Calculated properties

compound  symmetry  system  functional  remark  result  experiment
rhombohedral C6ErMn12  R-3m, rhombohedral  -  DFT-PBE  -  lattice parameter a 9.260 angstrom; unit cell dimension c 7.520 angstrom  -
hexagonal AsFeMn  P-62m, hexagonal  -  DFT (r2SCAN)  -  net magnetization 1.60 μB per atom  -
rhombohedral NTi2  R-3m, rhombohedral  -  PET-MAD-S 1.6 (machine-learned potential)  without LO-TO splitting  top zone-centre optical mode 612 cm-1  -
trigonal Ga4SSe2Te  P3m1, trigonal  -  PBEsol+D3  without LO-TO splitting  top zone-centre optical mode 327 cm-1  -
BN  -  sheet, +2% biaxial strain in its plane  DFT-PBEsol  without LO-TO splitting  top zone-centre optical mode 1252 cm-1  -
MoReS3Se  -  freestanding sheet, uniaxial strain of +1.5% parallel to the shortest primitive vector, no Poisson relaxation  DFT (LDA)  doubtful  work function 4.55 eV  -
tetragonal Al3AuLa  I4mm, tetragonal  -  DFT-PBEsol  -  lowest optical phonon frequency at Γ (imaginary shown as negative) 82.08 cm-1  -
cubic AuBiIn2  F-43m, cubic  -  DFT-PBE  -  ρ_calc 10.13 g cm⁻³; mean NN distance 3.234 angstrom; lattice parameter a 7.469 angstrom; mean distance d_avg of the 8 nearest atoms from the In site 3.234 angstrom  -
monoclinic N6SnZr5  C2/m, monoclinic  -  PET-OMat-S (machine-learned potential)  -  ΔEf -1.31 eV/atom  -
tetragonal Bi4Sn  I4/mmm, tetragonal  -  DFT-PBEsol  doubtful: the k-mesh, or the interpolation on it, may be too coarse  near-Fermi-level density of states (DOS, window half-width ≈ 0.2 eV) 0.614 states/eV per atom  -
cubic HfMo  Pm-3m, cubic  -  PET-OMat-S (machine-learned potential)  without LO-TO splitting  top zone-centre optical mode 170 cm-1  -
monoclinic As3Ga4Sb  Cm, monoclinic  -  DFT-PBEsol  -  lattice parameter a 13.54 angstrom; unit-cell parameter b 4.088 angstrom; unit cell dimension c 7.077 angstrom; ρ_calc 5.386 g cm⁻³; mean NN distance 2.469 angstrom; β (conventional cell) 100.1 deg  -
monoclinic C2GeSi3  Cm, monoclinic  (001) biaxial strain, ε∥ = +1.5%, ε⊥ = 0  DFT (LDA)  -  near-Fermi-level density of states (DOS, window half-width ≈ 0.4 eV) 0.124 states/eV per atom  -
orthorhombic MoO9W2  Cmmm, orthorhombic  -  PBE0@PBE  -  calculated electronic band gap 2.45 eV  -
rhombohedral CoFeSi4  R-3m, rhombohedral  (0001) biaxial strain, ε = -1.2%  DFT-PBEsol  -  volume per atom 12.6 Å3/atom  -
Al2NP  R3m  +2% uniaxial strain along [1-100]  PET-MAD-S 1.6 (machine-learned potential)  -  lowest optical phonon frequency at Γ (imaginary shown as negative) 166.4 cm-1  -
zinc-blende ZnSe  F-43m  +2% uniaxial strain along [111]  Stillinger-Weber (force field)  -  volume per atom 23.0 Å3/atom  unstrained ZnSe (F-43m): volume = 22.76 Å³/atom (diffraction)
cubic perovskite IrO3Sr  -  -  DFT-PBEsol  -  near-Fermi-level density of states (DOS, window half-width ≈ 0.2 eV) 0.872 states/eV per atom  -
SnSiN2O  Cc  -  DFT-PBEsol  without LO-TO splitting  top zone-centre optical mode 948 cm-1  -
monoclinic AsGa2In2Sb3  Pm, monoclinic  -  MACE-MPA-0 (machine-learned potential)  -  ΔEf -0.16 eV/atom  -
rhombohedral Co3GeSi3V  R3, rhombohedral  -  DFT (r2SCAN)  -  near-Fermi-level density of states (DOS, window half-width ≈ 0.2 eV) 0.876 states/eV per atom  -
monoclinic Bi4Ga3In  Cm, monoclinic  -  MACE-MPA-0 (machine-learned potential)  without LO-TO splitting  top zone-centre optical mode 165 cm-1  -
AuAlTeSe  Pmm2  at 6 GPa  PET-OMAD-S+D3(BJ) (machine-learned potential)  -  volume per atom 20.2 Å3/atom  -
Na2S  P63/mmc  -  PET-OMat-S (machine-learned potential)  -  ΔEf -0.98 eV/atom  Na2S (Fm-3m): formation enthalpy = -365 kJ/mol, or -1.26 eV/atom (298 K, thermochemical tables)
Cd2SSe  P3m1  -  SevenNet-0 (machine-learned potential)  -  elastic constant C44 12.81 GPa  -
NiAs-type BiPt  -  -  DFT-PBEsol  -  lowest optical phonon frequency at Γ (imaginary shown as negative) 70.14 cm-1  -
S2Sn  -  freestanding sheet  DFT-PBEsol  -  valence band maximum below the vacuum level 6.82 eV  -
hexagonal MnSb  -  alternating spin-up and spin-down (10-10) planes  DFT-PBE  -  volume per atom 19.5 Å3/atom  MnSb (P63/mmc): volume = 21.42 Å³/atom (diffraction)
monoclinic Br4P4V5  Cm, monoclinic  -  MACE-MPA-0 (machine-learned potential)  -  volume per atom 19.9 Å3/atom  -
B1 AlN  -  (111) biaxial strain, ε = -2%  DFT-PBEsol  without LO-TO splitting  top zone-centre optical mode 512 cm-1  AlN (F-43m): highest zone-centre phonon = 646 cm⁻¹ (film, infrared spectroscopic ellipsometry)
monoclinic MgO2Zn  C2/m, monoclinic  under an applied pressure of 10 GPa  DFT (r2SCAN)  -  lattice parameter a 9.777 angstrom; unit-cell parameter b 2.948 angstrom; unit cell dimension c 5.097 angstrom; ρ_calc 5.586 g cm⁻³; mean NN distance 2.073 angstrom; shortest Zn–neighbor distance in the first coordination shell 2.092 angstrom  -
monoclinic GaInN5Sc3  Cm, monoclinic  -  DFT-PBE  -  conduction-band effective mass 0.46 m_0  -